## VP2 (C2/m)
r2SCAN+rVV10 results
calculated bandgap energy: 0.0 eV

## hexagonal Ge<sub>2</sub>Sb<sub>2</sub>Te<sub>5</sub>
rev-vdW-DF2 results
calculated bandgap energy: 0.0 eV
experiment: optical gap 0.5 eV (hexagonal)

## Hg<sub>5</sub>W<sub>18</sub>O<sub>54</sub> (P31m)
HSE06 hybrid DFT results
calculated bandgap energy: 1.0 eV

## ZnAl2Se4 (C2/m)
DD-RSH-CAM with spin-orbit coupling results
calculated bandgap energy: 2.1 eV
experiment: ZnAl2Se4 (I-4): band gap 3.52 eV (at 13 K, by optical spectroscopy, on a single crystal)

## AgAsO<sub>3</sub> (C2/c)
HSE06 hybrid DFT results
calculated bandgap energy: 2.3 eV

## CrNbRuSe6 (P-1)
r2SCAN+rVV10 results
calculated bandgap energy: 0.0 eV

## Cs<sub>9</sub>In<sub>5</sub>Si<sub>7</sub>O<sub>26</sub> (P1)
r2SCANh results
calculated bandgap energy: 1.8 eV

## IrSbTe4 (P63/mmc)
r2SCAN+rVV10 results
calculated bandgap energy: 0.0 eV

## Al2VO4 (R-3m)
r2SCAN meta-GGA results
calculated bandgap energy: 0.0 eV

## Sr4Y4Mn2Fe3Zr3O24 (Cc)
HSE06 hybrid DFT results
calculated bandgap energy: 2.1 eV

## As2O5 (Pnna)
HSE06 hybrid DFT results
calculated bandgap energy: 3.8 eV

## Zn<sub>2</sub>ScAlSeS<sub>4</sub> (R3m)
HSE06 hybrid DFT results
calculated bandgap energy: 2.1 eV

## Na<sub>21</sub>CaZr<sub>12</sub>O<sub>35</sub>(NO<sub>2</sub>) (Cm)
HSE06 hybrid DFT results
calculated bandgap energy: 4.4 eV

## Li<sub>3</sub>Mo<sub>4</sub>O<sub>5</sub>N<sub>3</sub> (Cm)
r2SCANh results
calculated bandgap energy: 0.0 eV

## Al<sub>2</sub>SiN<sub>3</sub> (Pnnm)
r2SCAN meta-GGA results
calculated bandgap energy: 1.9 eV

## berlinite (AlPO<sub>4</sub>)
GW (G0W0 from r2SCAN) results
calculated bandgap energy: 9.7 eV
experiment: AlPO4 (phase not stated): optical gap 8.1 eV

## CuFe(CO<sub>3</sub>)<sub>2</sub> (P2<sub>1</sub>/c)
r2SCAN+U+rVV10 results
calculated bandgap energy: 0.7 eV

## Gd2Cr3S12 (P-1)
r2SCAN meta-GGA results
calculated bandgap energy: 0.3 eV

## Rb<sub>2</sub>KZrSeIF<sub>4</sub> (I4mm)
HSE06 hybrid DFT results
calculated bandgap energy: 4.8 eV

## tetradymite (Bi<sub>2</sub>Te<sub>2</sub>S), non-spin-polarized
r2SCAN+rVV10 results
calculated bandgap energy: 0.6 eV
experiment: Bi2Te2S (R-3m): band gap 0.22 eV (polycrystal, from the Seebeck coefficient against temperature)

## LaYGa<sub>2</sub>O<sub>6</sub> (C2/c)
r2SCAN meta-GGA results
calculated bandgap energy: 3.7 eV

## Fe<sub>6</sub>Cu<sub>2</sub>Al (R-3)
r2SCAN meta-GGA results
calculated bandgap energy: 0.0 eV

## MoSeF7 (P-3m1)
r2SCAN+U+rVV10 results
calculated bandgap energy: 0.0 eV

## Nb2WO8 (Cm)
HSE06 hybrid DFT results
calculated bandgap energy: 3.1 eV

## CuTaWO<sub>6</sub> (P-42<sub>1</sub>m)
r2SCANh results
calculated bandgap energy: 1.9 eV

## LiAgZr<sub>2</sub>N<sub>2</sub>S<sub>2</sub> (Pm)
r2SCAN meta-GGA results
calculated bandgap energy: 1.6 eV

## Ca2MgZnAs2I2 (P3m1)
HSE06 hybrid DFT results
calculated bandgap energy: 2.0 eV

## MnFeSc2O6 (P321)
r2SCAN+U results
calculated bandgap energy: 1.2 eV

## MnTcO<sub>3</sub> (R3c)
HSE06 hybrid DFT results
calculated bandgap energy: 2.5 eV

## SrAg3GaSe4 (I222)
r2SCAN meta-GGA results
calculated bandgap energy: 0.0 eV

## In<sub>4</sub>Bi<sub>3</sub>Sb (P4mm)
r2SCAN+rVV10 results
calculated bandgap energy: 0.0 eV

## MgSiO<sub>3</sub> (P2<sub>1</sub>/c)
r2SCAN meta-GGA results
calculated bandgap energy: 5.3 eV
experiment: MgSiO3 (enstatite, Pbca): band gap 8.8 eV (300 K, normal-incidence specular reflectance)